## AgBiI4 (silver bismuth iodide) (Imma)
r2SCAN+rVV10 results
energy of formation: -0.4 eV per atom

## Li2LaVN3 (lithium lanthanum vanadium nitride) (C2/m)
HSE06 results
theoretical least direct gap: 0.82 eV

## Sr2ClF3 (P-3m1)
PBEsol, harmonic results
lowest optical phonon at Γ (negative if imaginary) by PBEsol: 96 cm⁻¹
highest phonon at Γ without the LO shift by PBEsol: 345 cm⁻¹
lowest phonon among the waves that double the cell (negative if imaginary) by PBEsol: 28 cm⁻¹
most imaginary phonon (negative, or 0 if there is none) by PBEsol: -36 cm⁻¹
top of the phonon spectrum by PBEsol: 399 cm⁻¹

## Ca2MnFeO5 (Ima2)
r2SCAN+U results
largest atomic moment: 3.67 μB
magnetisation: 0.00 T
lead of parallel spins over the best other order: -113 meV per magnetic atom

## Ag2PdBr6 (silver palladium bromide) (C2/m), start: HSE06
G0W0@HSE06 results
least direct gap by G0W0 from HSE06: 1.01 eV
excess of the least direct gap over the band gap by G0W0 from HSE06: 0.20 eV

## LiBaTeF (P4/nmm)
r2SCANh results
volume: 25 Å³ per atom

## Lu-Pt compound LuPt (Pnma)
r2SCAN results
shear modulus: 37 GPa
Young's modulus: 100 GPa

## CdSi2As2 (I4_1/amd)
HSE06 results
theoretical band gap: 0.0 eV

## millerite-type NiSe
r2SCAN results
density: 7.15 g/cm³
energy above competing phases: 13 meV/atom
cohesive energy: 3.93 eV/atom
states at Fermi level: 0.39 per eV per atom
lab value: density 7.114 g/cm³ (γ, millerite type, powder, X-ray); NiSe (phase not stated): cohesive energy 728 kJ/mol (heats of formation)

## Heusler Cu2ZrAl (Fm-3m)
r2SCAN results
energy of formation: -0.4 eV per atom

## KAu5S4 (potassium gold sulfide) (I4/m)
HSEsol results
energy of formation: -0.2 eV per atom

## Eu3Mg2P2Br4 (P-3m1)
r2SCAN+rVV10 results
theoretical band gap: 0.1 eV

## Lu-Y-Al compound Lu2YAl3 (P-3m1)
r2SCAN results
volume: 22 Å³ per atom

## LiFe(PO4)F (P-1)
r2SCAN+U results
net moment: 0.0 μB per atom

## NaAlS2 (sodium aluminum sulfide) (C2)
r2SCANh results
energy of formation: -1.4 eV per atom

## LiMo3Se3 (P-3)
HSE06 results
theoretical band gap: 0.2 eV

## KCu3Cl4 (potassium copper chloride) (I-42m)
r2SCAN+rVV10 results
energy of formation: -1.0 eV per atom

## Bi6O13 (bismuth oxide) (Imm2)
r2SCAN+D4 results
volume: 17 Å³ per atom

## MnPd(CN)2 (R-3m)
r2SCAN results
volume: 13 Å³ per atom

## YBi2O4I (P4/mmm)
PBE results
density: 7.64 g/cm³
energy above competing phases: -41 meV/atom
cohesive energy: 4.79 eV/atom

## Mn-Ga-Al compound MnGaAl (I4/mmm)
r2SCAN results
density: 5.59 g/cm³
cohesive energy: 3.38 eV/atom
states at Fermi level: 0.332 per eV per atom

## LiCa2Si2 (lithium calcium silicide) (P4/mbm)
r2SCAN results
shear modulus: 28 GPa
Young's modulus: 69 GPa

## BeB2O4 (P3_1)
HSE06 results
theoretical least direct gap: 9.69 eV
density: 3.18 g/cm³
energy above competing phases: 15 meV/atom

## CuCdF4 (copper cadmium fluoride) (R-3)
PBE results
volume: 16 Å³ per atom
lab value: CuCdF4 (I4/mcm): volume 12.21 Å³/atom (293 K, diffraction)

## low-cristobalite AlPO4 (C2221)
HSE06 results
theoretical least direct gap: 7.47 eV

## Cs2NaBr3 (cesium sodium bromide) (Immm)
G0W0 with the Bethe-Salpeter equation (from r2SCAN) results
theoretical optical gap by G0W0 and the Bethe-Salpeter equation: 5.81 eV
energy of the lowest direct exciton by G0W0 and the Bethe-Salpeter equation: 5.85 eV
theoretical binding energy of the exciton that the optical gap counts: 0.92 eV

## OsPTe (P2_1/c)
r2SCAN results
energy of formation: -0.3 eV per atom

## Bi4O5Se (P2/c), compare: mixture
LDA results
volume in LDA: 16.94 Å³ per atom
formation energy in LDA: -1.285 eV per atom

## CdFeMo2O8 (cadmium iron molybdenum oxide) (P2)
r2SCAN results
largest atomic moment: 3.48 μB
magnetisation: 0.00 T

## K2TlBiCl6 (potassium thallium bismuth chloride) (P2_1/c)
r2SCAN+rVV10 results
density: 3.77 g/cm³
energy above competing phases: 34 meV/atom
cohesive energy: 3.14 eV/atom

## Cs3NiO2(O2)2 (C2/c)
r2SCAN+U results
energy of formation: -1.1 eV per atom

## MnWI5 (manganese tungsten iodide) (Ama2), transition: Néel
r2SCAN linear response results
Curie-Weiss temperature by linear response: -350 K